Simulation summary

α-Sb$_{5}$O$_{7}$I was studied in r2SCAN+rVV10, where its cohesive energy E$_{coh}$ equals 4.07 eV/atom.
Within OFR2, hexagonal diiron phosphide is found to have an E$_{form}$ of -0.41 eV/atom. When it is measured, the formation enthalpy is -160.2 kJ/mol, or -0.5535 eV/atom (298 K).
tetragonal pentavanadium trisilicide was studied in MACE-MPA-0 (a learned potential that was trained on PBE), at its own relaxed structure and not DFT's, where its E$_{form}$ equals -0.58 eV/atom. When it is measured, the formation enthalpy is -393 kJ/mol (298 K).
Within PBE, calcium dialuminate (No. 15) is found to have a unit-cell parameter a of 12.968 Å, a unit-cell edge length b of 8.962 Å, a lattice constant c of 5.493 Å and a β of 106.23 deg. Measurements on it find a = 12.894, b = 8.89, c = 5.449 Å (powder, X-ray diffraction, on the paper's own axes).
Within PBEsol, rubidium chlorate (No. 160) is found to have a computed direct band gap of 5.10 eV.
Within PBE0, pyrochlore silver antimonate is found to have a computed direct band gap of 2.89 eV. When AgSbO3 (Fd-3m) is measured, the band gap is 2.3 eV (powder, spectroscopic ellipsometry).
Within PBE, BaLa$_{2}$In$_{2}$Se$_{7}$ (No. 55) is found to have a unit-cell parameter a of 12.273 Å, a unit-cell edge length b of 13.091 Å and a lattice constant c of 4.237 Å.
tetragonal zircon BiVO4 (I41/amd) was studied in SCAN, where its unit-cell parameter a equals 7.297 Å and its lattice constant c equals 6.434 Å. Measurements on it find a = 7.305, c = 6.463 Å (300 K, synchrotron powder XRD).
Within r²SCAN, trirutile magnesium tantalate is found to have an optical dielectric constant of 4.68.
pyrite-type osmium ditelluride was studied in PBE+D3, where its unit-cell parameter a equals 6.407 Å. Experimentally, it has a = 6.397 Å (experimental value quoted from Dey and Jain 2004).
Within vdW-DF3-opt2, wurtzite cadmium selenide is found to have a bulk elastic modulus of 49 GPa. As measured, it has a bulk modulus of 53 GPa (wurtzite).
rhombohedral LAO (No. 167) was studied in BLYP, where its elastic stiffness coefficient c$_{33}$ equals 340 GPa, its elastic stiffness coefficient c$_{44}$ equals 102 GPa and its elastic stiffness coefficient c$_{66}$ equals 102 GPa. When it is measured, the C33 is 411 GPa (Brillouin scattering and ultrasound), the C44 is 121 GPa (Brillouin scattering and ultrasound) and the C66 is 93 GPa (Brillouin scattering and ultrasound).